First-principles data

Compound  Space group  System  observed  Method  Result
orthorhombic AgMoO$_2$(AsO$_4$)  Pca2$_1$  -  -  r²SCANh  computed direct band gap 2.63 eV; D$_{calc}$ 4.94 g/cm³
rhombohedral bismuth orthoborate  R-3c  -  -  DFT-HSE06  computed direct band gap 4.50 eV; computed band-gap energy (incl. SOC) 2.98 eV; D$_{calc}$ 6.83 g/cm³; energy relative to competing phases 21 meV/atom
triclinic Ge$_2$SiH  P1  -  -  DFT-HSE06  computed direct band gap 1.09 eV
ZnP3S3  P-1  -  -  DFT-HSE06  computed direct band gap 1.69 eV
rhombohedral lutetium oxyiodide  R-3m  -  -  r²SCAN+rVV10  computed direct band gap 2.44 eV
NbNBr2  Imm2  -  -  r²SCAN+D4  computed direct band gap 0.82 eV
alpha-magnesium hydride  P4$_2$/mnm  -  -  DFT-HSE06  computed direct band gap 5.80 eV
orthorhombic TlZnMoO$_4$(OH)  Pnma  NSP calculation  -  r²SCAN+rVV10  computed direct band gap 3.20 eV
orthorhombic CH$_3$Cl  Cmc2$_1$  -  -  DFT-HSE06  computed direct band gap 7.23 eV
BiTeCl  Pnma  -  BiTeCl (polar hexagonal layered, P63mc): band gap = 0.7 eV (optical spectroscopy)  DFT-HSE06  computed direct band gap 1.93 eV
orthorhombic bismuth metasilicate  Cmc2$_1$  -  -  DFT-HSE06  computed direct band gap 4.02 eV
monoclinic LaCdI$_5$  C2/m  -  -  HSE06+D3  computed direct band gap 2.78 eV; computed band-gap energy (incl. SOC) 2.37 eV; D$_{calc}$ 5.83 g/cm³; energy relative to competing phases 14 meV/atom
tetragonal Na$_2$AgVSe$_4$  I-42m  NSP calculation  -  r²SCAN+rVV10  computed direct band gap 0.50 eV
La2CdSe4  I-42d  -  -  r²SCAN+rVV10  computed direct band gap 1.62 eV
rhombohedral sodium niobate  R3c  -  NaNbO3 (Pbcm): smallest direct gap = 4.45 eV (295 K, spectroscopic ellipsometry)  DFT-HSE06  computed direct band gap 4.29 eV
CClF3  Cmc21  -  -  DFT-HSE06  computed direct band gap 8.60 eV